DFT results

Task: estimate the revTPSS result for Fe5B2Si (space group I4/mcm).
Answer: magnetic moment 1.18 μB/atom
When it is measured, the saturation moment per atom is 1.133 μB (tetragonal Cr5B3 type, ceramic, 5 K, SQUID magnetometry).

Task: estimate the PBE+D3(BJ) result for Hf3V2Se10 (space group P-3m1).
Answer: magnetic moment 0.15 μB/atom

Q: What does LDA+U give for CdCl2-type NiCl2 (space group R-3m) (-4.5% biaxial strain in the (0001) plane)?
A: The magnetic moment is 0.67 μB/atom.

Task: estimate the GGA-PBE result for Ca2MnSi3 (space group P6/mmm).
Answer: magnetic moment 0.65 μB/atom

Q: What does DFT-LDA give for TaMo3S5Se3 (space group P3m1) (remark: doubtful)?
A: The magnetic moment is 0.00 μB/atom.

Task: estimate the PW91 result for infinite-layer CaCoO2 (space group P4/mmm).
Answer: magnetic moment 0.46 μB/atom

Task: estimate the rVV10 result for SbVS4 (space group P-6m2).
Answer: magnetic moment 0.15 μB/atom

Task: estimate the GGA-PBE result for Fe2Ni (space group I4/mmm).
Answer: magnetic moment 1.88 μB/atom

Q: What does optB88-vdW give for ZnFeNiO4 (space group Imma)?
A: The magnetic moment is 0.00 μB/atom.

Q: What does PBE+U give for Cr2AuO4 (space group Fd-3m)?
A: The magnetic moment is 0.71 μB/atom.

Task: estimate the HSE06+D3(BJ) result for BaVS3 (space group P63/mmc) (in the BaZrS3 lattice).
Answer: magnetic moment 0.20 μB/atom

Q: What does AM05 give for L10 FePt (space group P4/mmm)?
A: The magnetic moment is 1.62 μB/atom.
When FePt (P4/mmm) is measured, the net moment is 1.7 μB/atom.